HSEsol gives LuMnO3 [P63cm] a bulk modulus of 188 GPa.
PBE0 gives Pb5Ge3O11 [P3] a volume of 17.6 Å³ per atom. In experiments on Pb5Ge3O11 (P3), the volume is 16.76 Å³/atom (diffraction).
BEEF-vdW predicts that hcp holmium (remark: 4f moments left out) has a magnetic moment of 0.00 μB per atom. When it is measured, the saturation moment per atom is 10.34 μB (extrapolated to 0 K).
rev-vdW-DF2 predicts that siderite (FeCO3) [R-3c] has a formation energy of -1.27 eV per atom. As measured, it has a formation enthalpy of -747.68 kJ/mol (siderite, 298 K).
r2SCAN meta-GGA gives trinickel boride (Ni3B) [Pnma, orthorhombic] a cohesive energy of 5.25 eV per atom.
PBE0 gives CdI2-type titanium dichloride (remark: in its own antiferromagnetic order) a magnetic moment of 0.00 μB per atom.
B3LYP gives NbPt3 [P21/m] a formation energy of -0.78 eV per atom.
PBEsol with its own U and V predicts that Nb2K4S11 [Pca2_1, orthorhombic] (geometry from r2SCAN plus rVV10 nonlocal correlation) has a calculated band gap of 1.66 eV.
PBE0 gives Re2C [P6_3/mmc, hexagonal] an elastic constant C33 of 1066 GPa, an elastic constant C44 of 294 GPa and an elastic constant C66 of 282 GPa.
MS2 gives infinite-layer NiLaO2 an elastic constant C33 of 244 GPa, an elastic constant C44 of 50.4 GPa and an elastic constant C66 of 90.5 GPa.
B3LYP predicts that K3NaSn3Se8 [P4/nbm] (on the r2SCAN+rVV10 structure) has a calculated least direct gap of 2.70 eV.
r2SCANh gives ZnAs2 [P21/c] a calculated band gap of 0.97 eV. Experimentally, it has a band gap of 0.9 eV (298 K).
r2SCANh gives aluminum bromide (AlBr3) [P2_1/c, monoclinic] a formation energy of -1.29 eV per atom. In experiments on AlBr3 (P21/c), the formation enthalpy is -527.2 kJ/mol, or -1.366 eV/atom (298.15 K, evaluated thermochemical table).
optB86b-vdW gives jadarite LiNaHSiB3O8 an isotropic shear modulus of 36.3 GPa, an isotropic Young's modulus of 90.1 GPa, an isotropic Poisson's ratio of 0.241, an elastic constant C11 of 123 GPa, an elastic constant C12 of 30.7 GPa and an elastic constant C13 of 13.8 GPa.
DFT-LDA predicts that Ti5Si3 [P63/mcm] has a volume of 14.7 Å³ per atom. In experiments on it, the volume is 15.57 Å³/atom (diffraction).
r2SCAN0 gives xenotime terbium phosphate an electronic permittivity of 2.94.